GeSi3 (P-4m2, #115), (100)-plane biaxial strain: +3%, cell clamped out of plane by Tersoff (force field) → energy relative to the unstrained cell 24.32 meV/atom, mean in-plane stress, positive in tension 5.890 GPa
spinel nickel germanate, ε_biax = +1.6% in the (001) plane by DFT-PBE → hole mass (harmonic mean over directions) 1.549 m_e, largest spin moment on one atom 1.602 μB [experiment: unstrained Ni2GeO4 (spinel, Fd-3m): ordered moment = 2.2 μB (for Ni, neutron diffraction)]
CaBi2Pb (P4/mmm, #123), uniaxially strained by +1% along [100], zero transverse strain by DFT (r2SCAN) → computed band gap 0.00 eV
Ti2RuFeO6 (R3) by DFT (r2SCAN) → largest spin moment on one atom 3.676 μB
Pb2AlNbO6 (Pmm2, #25) by WC → computed band gap 1.28 eV
barium monosilicide (Cmcm, #63) by DFT-PBEsol → lattice constant a 4.980 Å, lattice constant b 11.96 Å, lattice constant c 4.089 Å, density 4.509 g/cm³, mean distance to the nearest neighbour 2.921 Å, shortest distance from Ba to its first shell of neighbours 3.372 Å [experiment: a = 5.028, b = 11.929, c = 4.131 Å (diffraction, on the paper's own axes), density = 4.433 g/cm³ (X-ray)]
WMoSe4 (Pmma, #51) by optB88-vdW → volume 21.6 Å³/atom
anatase titanium dioxide (I41/amd, #141), ε_[001] = -2.25%, uniaxial by DFT (r2SCAN) → energy relative to the unstrained cell 2.632 meV/atom, uniaxial stress, positive in tension -2.779 GPa